Calculated properties

Crystal, Symmetry, Case, expt., Theory, Remark, Result
tetragonal HfO4Si, P-42_1m, -, HfO4Si (I41/amd): volume = 10.73 Å³/atom (diffraction), MACE-MPA-0 (machine-learned potential), -, volume 10.1 Å^3/atom
hexagonal Co3GeNb3Si2, P-6, -, -, WC, -, magnetic moment 0.12 μB per atom
orthorhombic AlB3N4, Imm2, at 6 GPa, -, r²SCAN+D3(BJ), -, length of lattice vector a 2.616 Å; b 11.52 Å; unit-cell edge length c 4.676 Å; density ρ 2.720 g/cm^3; avg. NN distance rNN 1.488 Å; smallest first-neighbour distance of aluminum 1.649 Å
trigonal ordered ZrSe0.5Te1.5, P-3m1, -, -, PBE+D3(BJ), -, average DOS within approximately ±0.4 eV of the Fermi level 0.456 states/eV per atom
triclinic ordered In1.25Ga0.75O3, P1, -, -, PBE, -, volume 11.6 Å^3/atom
gray selenium (Se), -, +3% [11-20] uniaxial strain, "unstrained Se (trigonal, P3121): static permittivity = 8.5", PBE+D3(BJ), doubtful, static dielectric constant ε0 23.5
HgAlO2, R-3m, -, -, PBEsol, -, volume 11.6 Å^3/atom
trigonal ordered WS1.25Se0.75, P3m1, -, -, PET-MAD-S 1.6+D3(BJ) (machine-learned potential), -, volume 18.9 Å^3/atom
Zn4ZrP2As2, P4/mmm, +2% biaxial strain in the (001) plane, -, PBEsol, -, volume 19.7 Å^3/atom
monoclinic Al2InN6Sc3, C2, -, -, PBE0, -, computed Eg^dir 3.692 eV
chalcopyrite InLiTe2, -, -, -, PBE, -, volume 34.1 Å^3/atom
hexagonal Mo3N4Ti, P-6m2, -1.6% [11-20] uniaxial strain, -, MACE-MPA-0 (machine-learned potential), -, E(ε) − E(0) 3.854 meV/atom; uniaxial tensile stress (negative in compression) -7.870 GPa
orthorhombic ordered GeS0.5Se0.5, Pmn2_1, -, -, rev-vdW-DF2, -, bulk modulus K 29 GPa
tetragonal ordered In0.8Al0.2As, I-4m2, -1.6% [100] uniaxial strain, -, PBEsol, -, unit-cell edge length c 30.22 Å; density ρ 5.323 g/cm^3; avg. NN distance rNN 2.578 Å; smallest first-neighbour distance of arsenic 2.482 Å; maximum distance from As to its first-shell neighbors 2.631 Å; mean strain normal to the load axis 0.453 %
tetragonal MoO2, -, rutile-type starting structure, -, PBE, -, computed energy gap 0.00 eV
cubic GaMo4Te8, F-43m, -, -, PET-OMat-S (machine-learned potential), -, bulk modulus K 61 GPa